Simulation summary

| formula | space group | case | functional | remark | result | measured |
|---|---|---|---|---|---|---|
| AgGaSTe | Cc | (010) slab, 8.4 Å thin film | PBEsol | - | surface energy γ 0.34 J/m2 | - |
| Sr₅Ca₃Si₄ | Pm | neutral Si-site vacancy (site 1 of 4), 24-atom supercell, elemental reference states | PBEsol | - | defect formation enthalpy ΔHf 2.35 eV | - |
| Ca₂Ni₂Zn | Immm | (100) slab, 4.1 Å thin film | r2SCAN | - | surface energy γ 0.95 J/m2 | - |
| tetragonal sodium thioantimonate | P-42₁c | - | PBEsol | - | average volume per atom 22.6 Å³ per atom | volume = 23.39 Å³/atom (diffraction) |
| Ba2IrZnO6 | Fm-3m | Cl substituting for O, 1 in 18 | r2SCAN | not the ground state | substitution energy E_sub 1.83 eV | - |
| CdZn₂O₃ | Pm | N at the O position (site 4 of 6), 8.33% N substitution | r2SCAN | - | M_tot per cell 1 Bohr magnetons; largest on-site spin moment 0.589 Bohr magnetons | - |
| MnAl₆ | Cmcm | Pt at the Al position (site 2 of 3), site fraction 1/24 | PBEsol | - | density of states N(E) averaged over approximately EF ± 0.4 eV 0.400 states/eV per atom | - |
| MgZnSiO₄ | Pmc2₁ | neutral antisite Zn on the Mg sublattice, 28-atom supercell, elemental reference states | PET-OMat-S+D3(BJ) (machine-learned potential) | - | defect formation enthalpy ΔHf 2.97 eV | - |
| Cs₄AuHCl₂ | P2/m | I at the Cl position (site 1 of 2), site fraction 1/8 | r2SCAN+D4 | - | substitution energy E_sub 0.69 eV | - |
| In2PAs | R3m | S substituting for P (site 1 of 4), 1 in 12 | r2SCAN | - | a 4.268 Å; length of lattice vector c 83.19 Å; ⟨d⟩ from the doped site to its 4 NNs 2.662 Å; ΔV_atom/V_atom 0.877 % | - |
| half-Heusler YbNiSb | - | neutral antisite Yb on the Ni sublattice, calculated in a cell of 24 atoms | PBEsol | doubtful | density of states N(E) averaged over approximately EF ± 0.4 eV 4.700 states/eV per atom; M_tot per cell 1.557 Bohr magnetons | - |
| Ba₂Pb₆Se₅S₃ | I4/mmm | - | vdW-DF2 | doubtful: it includes the strain energy of another functional's geometry | formation energy -1.02 eV/atom | - |